Computed values

Al₄Te₂SeS (P3m1), (0001) biaxial strain, ε = -1.6% by PBE+D3(BJ) (remark: doubtful) → average high-frequency dielectric constant 7.742
wurtzite GaN (P63mc) by GGA-PBE → average high-frequency dielectric constant 5.760, directionally averaged long-wavelength refractive index 2.400; vs experiment: electronic permittivity = 5.35 (hexagonal, 298 K), refractive index = 2.29 (300 K, infrared)
ZnTe (zinc telluride), +1.6% [001] uniaxial strain by GGA-PBE (remark: doubtful) → average high-frequency dielectric constant 9.169; vs experiment: unstrained ZnTe (F-43m): electronic permittivity = 7.3 (optical dielectric constant)
AgNO₃ (lunar caustic) (R3m), with the lattice vectors of KNO₃ by PBE+D3(BJ) → average high-frequency dielectric constant 2.766, directionally averaged long-wavelength refractive index 1.663, birefringence (n_e − n_o) -0.324; vs experiment: unstrained AgNO3 (Pbca): refractive index = 1.729 (at 589 nm)
ZrO2 (P42/nmc) by GGA-PBE → average high-frequency dielectric constant 5.516, directionally averaged long-wavelength refractive index 2.349, birefringence (n_e − n_o) -0.127, softest optical mode frequency at q = 0 (negative if unstable) 73.49 cm^-1; vs experiment: electronic permittivity = 4.9 (tetragonal, orientation average); ZrO2 (baddeleyite, P21/c): size of the birefringence = 0.07 (single crystal, at 589 nm); ZrO2 (tetragonal, P42/nmc): refractive index = 2.05 (film, visible region, approximate)
MgO (magnesium monoxide) by GGA-PBE → average high-frequency dielectric constant 3.241; vs experiment: electronic permittivity = 2.95 (rocksalt, single crystal, 295 K, infrared reflectance)
VCoSi (F-43m), +3% biaxial strain in the (001) plane by GGA-PBEsol (remark: doubtful) → average high-frequency dielectric constant 28.89, directionally averaged long-wavelength refractive index 5.375
AlGa₃P₄ (P4̄3m), (001) biaxial strain, ε = +2.4% by GGA-PBEsol (remark: doubtful) → average high-frequency dielectric constant 10.25, directionally averaged long-wavelength refractive index 3.201
SrSe₂ (I4/mcm), with the lattice vectors of SrS₂ by GGA-PBEsol (remark: doubtful) → average high-frequency dielectric constant 8.990, directionally averaged long-wavelength refractive index 2.998
InAl₂PAs₂ (I4̄m2), pressurized to 2 GPa by GGA-PBEsol (remark: doubtful) → average high-frequency dielectric constant 10.14, directionally averaged long-wavelength refractive index 3.184
GaAlPAs (P3m1) by GGA-PBEsol (remark: doubtful) → average high-frequency dielectric constant 10.45, directionally averaged long-wavelength refractive index 3.233
TiSiO₄ (titanium orthosilicate) (Cmmm), +2.4% [100] uniaxial strain, lateral dimensions fixed by GGA-PBE (remark: doubtful) → average high-frequency dielectric constant 5.789
Mg₂ZrSnO₆ (Fm3̄m) by GGA-PBEsol (remark: doubtful) → average high-frequency dielectric constant 4.625, directionally averaged long-wavelength refractive index 2.151
zinc-blende cadmium monosulfide (F4̄3m) by GGA-PBE (remark: doubtful) → average high-frequency dielectric constant 6.282, directionally averaged long-wavelength refractive index 2.506; vs experiment: electronic permittivity = 5.27 (zincblende), refractive index = 2.5 (hawleyite, at 589 nm)
SnS₂ (stannic sulfide) (Fd3̄m), -1% [110] uniaxial strain by GGA-PBEsol (remark: doubtful) → average high-frequency dielectric constant 7.350, directionally averaged long-wavelength refractive index 2.711; vs experiment: unstrained SnS2 (P-3m1): electronic permittivity = 5.7 (along c, infrared reflectivity), refractive index = 2.16 (along c)
CdPb₂SeTe₂ (P3m1) by GGA-PBEsol → average high-frequency dielectric constant 9.240, directionally averaged long-wavelength refractive index 3.040
vacancy-ordered double perovskite cesium hexabromoplatinate(IV) by GGA-PBEsol (remark: doubtful) → average high-frequency dielectric constant 4.038, directionally averaged long-wavelength refractive index 2.009; vs experiment: refractive index = 1.972 (powder, at 589 nm, grain immersion in white light)
AlNbO₄ (aluminum orthoniobate) (P4̄m2) by GGA-PBEsol → average high-frequency dielectric constant 6.128, directionally averaged long-wavelength refractive index 2.475, birefringence (n_e − n_o) -0.376
beta-trimagnesium diarsenide (P3̄m1), (101̄0) biaxial strain, ε = +2% by GGA-PBEsol (remark: doubtful) → average high-frequency dielectric constant 11.33, directionally averaged long-wavelength refractive index 3.366
Cs₂AuCuO₂ (C2/m) by GGA-PBEsol (remark: doubtful) → average high-frequency dielectric constant 4.390, directionally averaged long-wavelength refractive index 2.095
GaAl₃P₂As₂ (Pm), +1.6% [001] uniaxial strain by GGA-PBEsol (remark: doubtful) → average high-frequency dielectric constant 9.694, directionally averaged long-wavelength refractive index 3.114
Ca₂AsCl (P3m1), (0001) biaxial strain, ε = -1.5% by DFT-LDA → average high-frequency dielectric constant 5.336
wurtzite aluminium antimonide (P6₃mc) by GGA-PBE (remark: doubtful) → average high-frequency dielectric constant 11.76, directionally averaged long-wavelength refractive index 3.430; vs experiment: AlSb (F-43m): electronic permittivity = 10.24, refractive index = 3.14 (high-frequency optical limit)
alpha-beryllium monoxide by DFT-LDA → average high-frequency dielectric constant 3.098, directionally averaged long-wavelength refractive index 1.760, birefringence (n_e − n_o) 0.017; vs experiment: electronic permittivity = 3 (wurtzite), refractive index = 1.72 (hexagonal, at 589 nm), size of the birefringence = 0.015 (bromellite, at 589 nm)